Simulation summary

Within PET-MAD-S 1.6 (machine-learned potential), ZrVSiGe in Pm is found to have a lowest zone-centre optic mode frequency (negative when imaginary) of 118.2 cm^-1.
Within PET-OMat-S (machine-learned potential), Sc2AlInN4 in C2 is found to have a max. Γ phonon freq. (computed cell) of 655.2 cm^-1 and a total-energy difference E − E(ordered Pmm2) of -11.21 meV per atom.
Within MACE-MPA-0 (machine-learned potential), ScLuO₃ in R-3 is found to have an average volume per atom of 12.7 Å³/atom.
TiMoN₂ in P3m1 was studied in PET-OMat-S (machine-learned potential), where its average volume per atom equals 12.1 Å³/atom.
Within r²SCAN, HfZrO₄ in Pc (+1% biaxial strain in the (010) plane) is found to have a distance from zirconium to the furthest atom in its first coordination sphere of 2.287 angstrom and an ε⊥ (normal to the (010) plane) of -0.880 %.
Within MACE-MPA-0 (machine-learned potential), FeRhPd₂ in Fm-3m is found to have a lowest zone-centre optic mode frequency (negative when imaginary) of 119.5 cm^-1.
Y2Pd2Pb in P4/mbm was studied in r²SCAN, where its cell length a equals 7.784 angstrom, its lattice parameter c equals 3.715 angstrom, its density equals 8.822 g cm⁻³, its mean NN distance equals 2.872 angstrom, its shortest Pd–neighbor distance in the first coordination shell equals 2.746 angstrom and its distance from palladium to the furthest atom in its first coordination sphere equals 3.078 angstrom. As measured, it has a = 7.726, c = 3.678 Å (diffraction).
Within GGA-PBE, B₂AlP₂Sb in P3m1 is found to have a formation energy per atom of -0.04 eV atom⁻¹.